DFT results

## phospham (space group P212121)
DFT-HSE06 results
theoretical band gap: 6.21 eV

## Li2Sr8O(O2)8 (space group I4/mmm)
DFT-r2SCAN results
density: 4.52 g/cm³
energy above competing phases: 46 meV/atom
cohesive energy: 4.48 eV/atom

## Mo4RuSi3 (space group I4/mcm)
DFT-r2SCAN results
largest atomic moment: 0.68 μB
magnetisation: 0.11 T
size of the spin polarisation at Fermi level: 25 %
lead of parallel spins over the best other order: 5 meV per magnetic atom

## Na3In5F12 (space group Im-3), wavelength: 633, thickness: 10
r²SCAN+rVV10, for the best-conducting or the mean polarisation results
energy of the lowest plasmon for the best-conducting or the mean polarisation: 2.13 eV

## Ta5Se8 (space group R3m)
r²SCAN+rVV10 results
formation energy: -0.87 eV per atom

## ScSbSe (space group P4/nmm)
DFT-r2SCAN results
formation energy: -1.24 eV per atom

## CuS2 (space group R3m)
rev-vdW-DF2 results
volume: 19.9 Å³ per atom
measured: CuS2 (P21): volume 15.46 Å³/atom (293 K, diffraction)

## As3Se2(01-12) surface (space group R-3m)
r²SCAN+rVV10 results
surface energy: 0.09 J/m²

## AgPtAuO4 (space group P2/m), temperature: 300
Boltzmann equation in the hybrid HSE06 results
mean lattice thermal conductivity at 300 K by the Boltzmann equation in HSE06: 53.26 W/(m K)
lattice thermal conductivity in HSE06 at 300 K in the worst direction: 19.41 W/(m K)
ratio of the lattice thermal conductivity in HSE06 at 300 K in the best direction to that in the worst: 5.4
mean width of the phonons, as a share of their frequency, in HSE06 at 300 K: 0.5 %
share of the lattice thermal conductivity that is tunnelling between modes at 300 K by the Boltzmann equation in HSE06: 0.00 %

## YTh2N (space group P63/mmc)
DFT-r2SCAN results
remark: the magnetic order is undecided
magnetic moment: 0.00 μB per atom

## K2CdTiSe4 (space group I-42m)
r²SCANh, of the electrons alone, at long wavelengths results
birefringence: 0.326
refractive index: 2.253

## BaMg3Ag2 (space group P6/mmm)
DFT-r2SCAN results
bulk modulus: 40 GPa

## LuCu (space group Pnma)
r²SCAN+rVV10 results
theoretical band gap: 0.00 eV

## HgSnAs2 (space group I-42d)
r²SCAN+rVV10 results
volume: 28.1 Å³ per atom

## Pb4La4Ti7O24(010) surface (space group Cmce)
DFT-r2SCAN results
surface energy: 0.75 J/m²

## LaAgZnTeO6(001) surface (space group P21)
DFT-r2SCAN results
surface energy: 0.87 J/m²